DFT results

Q: What does MACE-MPA-0 (machine-learned potential) give for ordered Zr0.5Ti0.5N [P3m1, #156]?
A: The volume is 10.9 Å³ per atom.

Q: What does GGA-PBEsol give for Cd2HgF6 [P-3m1]?
A: The mean electron mass is 0.37 electron masses.

Q: What does PBE+U give for GdYCo4B4 [P4/mmm]?
A: The largest spin moment on one atom is 6.910 μB.

Task: estimate the PET-MAD-S 1.6 (machine-learned potential) result for cubic perovskite CsSnF3.
Answer: longitudinal speed of sound in a polycrystal 3.945 km/s, transverse speed of sound in a polycrystal 2.003 km/s and elastic Debye temperature 241.7 K

Q: What does r²SCAN give for NaY2FeO6 [R-3, #148] (uniaxially strained by +3% along [0001], zero transverse strain)?
A: The hole mass (harmonic mean over directions) is 3.315 m_e, the largest spin moment on one atom is 2.619 μB, the energy relative to the unstrained cell is 4.918 meV/atom and the uniaxial stress, positive in tension is 4.588 GPa.

Experiment gives RbOs2O6 (Fd-3m) a = 10.12 Å (beta-pyrochlore).
Q: What does GGA-PBEsol give for beta-pyrochlore RbOs2O6?
A: The density is 7.278 g/cm³, the mean distance to the nearest neighbour is 2.035 Å, the lattice constant a is 10.09 Å and the mean distance from the Rb site to its 6 nearest neighbours is 3.130 Å.

Q: What does rev-vdW-DF2 give for Ge4SSe3 [Pm] (-2.4% biaxial strain in the (001) plane)?
A: The volume is 21.9 Å³ per atom.

Q: What does PW91 give for SnSrHfTiO6 [Pmm2, #25]?
A: The computed band gap is 1.74 eV.

Q: What does r²SCAN give for Sr2HgB2O6 [R-3m, #166] (ε_biax = -1% in the (0001) plane)?
A: The energy relative to the unstrained cell is 2.282 meV/atom and the mean in-plane stress, positive in tension is -2.540 GPa.

Q: What does WC give for WTiV2O8 [Pm, #6]?
A: The net moment is 0.26 μB per atom.

Q: What does GGA-PBEsol give for CuMn2BiSe4 [Cm, #8] ([010] axis strained uniaxially by -1%)?
A: The volume is 23.8 Å³ per atom.

Q: What does SevenNet-l3i5 (machine-learned potential) give for Zr6NiTe2 [P-62m, #189] (ε_biax = -2.4% in the (10-10) plane)?
A: The volume is 20.9 Å³ per atom.